crystal	space group	system	expt.	theory	remark	result
PbMg2SeTe2	Cm	fixed PbCd2SeTe2 cell	-	DFT-PBEsol	without LO-TO splitting	ω_max(Γ) 275 cm⁻¹
Sn3GeS4Se4	P-3m1	-	-	r2SCAN+D3(BJ)	-	length of lattice vector a 3.686 angstrom; lattice constant c 24.16 angstrom; calculated density 5.098 g cm⁻³; ⟨dNN⟩ 2.598 angstrom
Ba2ZnOsO6	Fm-3m	-	a = 8.098 Å (powder, 295 K, X-ray diffraction)	DFT-PBE	-	length of lattice vector a 8.172 angstrom; calculated density 7.623 g cm⁻³; ⟨dNN⟩ 2.153 angstrom
Na4BaCS	P-6m2	-	-	SevenNet-l3i5 (machine-learned potential)	-	elastic stiffness constant C11 1.56 GPa; elastic stiffness constant C12 54.35 GPa; elastic stiffness constant C13 7.25 GPa; elastic stiffness constant C33 48.85 GPa; elastic stiffness constant C44 -40.56 GPa
Li2SnF6 (lithium hexafluorostannate)	P-31m	+1% [11-20] uniaxial strain, lateral dimensions fixed	-	DFT-PBE	-	electron band mass 0.80 mₑ
hcp osmium	-	uniaxial strain ε = -2% along [11-20]	-	PET-OMat-S (machine-learned potential)	without LO-TO splitting	ω_max(Γ) 206 cm⁻¹
FeSi-type RuGe	-	-	-	PET-OMat-S (machine-learned potential)	-	volume 15 Å3/atom
HfS2	P63/mmc	-	HfS2 (hexagonal, P-3m1): density 6 g/cm³	PBE+D3(BJ)	-	calculated density 6.280 g cm⁻³; ⟨dNN⟩ 2.560 angstrom; length of lattice vector a 3.509 angstrom; lattice constant c 12.03 angstrom; shortest Hf nearest-neighbor distance 2.560 angstrom
TiMo3Se4Te4	P3m1	-2% biaxial strain in the (0001) plane	-	PBE+D3(BJ)	-	length of lattice vector a 3.340 angstrom; lattice constant c 26.55 angstrom; calculated density 7.525 g cm⁻³; ⟨dNN⟩ 2.601 angstrom; shortest Se–neighbor distance in the first coordination shell 2.496 angstrom; longest Se bond length in the first coordination shell 2.539 angstrom
simple cubic germanium	Pm-3m	-	Ge (Fd-3m): volume 22.63 Å³/atom (298 K, diffraction)	SCAN	-	volume 19 Å3/atom
TiMoNb3Ru5	Pm	-	-	DFT-PBE	-	shortest Mo–neighbor distance in the first coordination shell 2.565 angstrom; longest Mo bond length in the first coordination shell 2.658 angstrom
Ba2ZrTiO6	P4/mmm	uniaxial strain ε = -1.2% along [110]	-	DFT-PBE	doubtful	electron band mass 0.71 mₑ